Simulation summary

Calculations on the (100) surface of orthorhombic FeMgF$_{4}$ (No. 65) (6.7 Å thick) with r2SCAN meta-GGA yield a maximum local spin moment of 3.347 Bohr magnetons.

Calculations on O$_\text{Cl}$ in trigonal ZrPCl (No. 156) (+2.4% biaxial strain in the (0001) plane, 1/9 doping) with optB88-vdW yield a maximum local spin moment of 0.142 Bohr magnetons.

Calculations on the (11$\bar{2}$0) surface of trigonal ZnMnOS (No. 156) (7.3 Å thick) with LDA+U yield a maximum local spin moment of 4.552 Bohr magnetons.

Calculations on neutral Va$_\text{Ge}$ (next to 1 Ge and 3 Si) in triclinic SiGe (No. 1) (36 atoms per supercell) with HSEsol yield a maximum local spin moment of 0.175 Bohr magnetons.

Calculations on a nanosheet of CrTiCl$_{6}$ with DFT (PBEsol) yield a maximum local spin moment of 2.796 Bohr magnetons.

With r2SCAN meta-GGA, we obtain for the (100) surface of tetragonal Mn$_{2}$ThGe$_{2}$ (No. 139) (8.0 Å thick) (remark: doubtful: the result may owe much to the strain of another method's geometry) a maximum local spin moment of 3.155 Bohr magnetons.

Calculations on a sheet of NiSnBr6 (R3) (2 layers) with DFT (PBEsol) yield a maximum local spin moment of 1.338 Bohr magnetons.

Calculations on rhombohedral NiMgO$_{2}$ (No. 166) with revPBE+U yield a maximum local spin moment of 1.787 Bohr magnetons.

With DFT (PBEsol), we obtain for B2 CoHf (remark: not the ground state; doubtful) a maximum local spin moment of 0.382 Bohr magnetons.

With DFT (PBE), we obtain for a neutral Na vacancy in Na3H6VO7 (R3) (34-atom cell) a maximum local spin moment of 0.212 Bohr magnetons.

Calculations on orthorhombic CoCd$_{3}$SeS$_{3}$ (No. 38) with DFT (PBE) yield a maximum local spin moment of 2.355 Bohr magnetons and a mixing enthalpy with respect to Amm2 Cd$_{3}$CoS$_{4}$ and Amm2 Cd$_{3}$CoSe$_{4}$ of 19.08 meV/atom.

With r2SCAN meta-GGA, we obtain for orthorhombic NbFeO$_{4}$ (No. 22) a maximum local spin moment of 3.831 Bohr magnetons.

Calculations on neutral Va$_\text{Y}$ in tetragonal Al$_{2}$YInN$_{4}$ (No. 111) (32 atoms per supercell) with DFT (PBE) (remark: doubtful) yield a maximum local spin moment of 0.228 Bohr magnetons.

Calculations on a nanosheet of monoclinic AgP$_{2}$VSe$_{6}$ (No. 5) (number of layers: 2) with r2SCAN+D3(BJ) yield a maximum local spin moment of 1.960 Bohr magnetons.

Calculations on triclinic V$_{2}$CuO$_{6}$ (No. 2) with DFT (PBEsol) yield a maximum local spin moment of 0.554 Bohr magnetons. Experimentally, it has an ordered moment of 0.72 μB (triclinic, for Cu, 0 K, powder neutron diffraction with NMR extrapolation).

Calculations on rhombohedral HfFe$_{2}$ZnO$_{6}$ (No. 146) with RPBE yield a maximum local spin moment of 3.862 Bohr magnetons.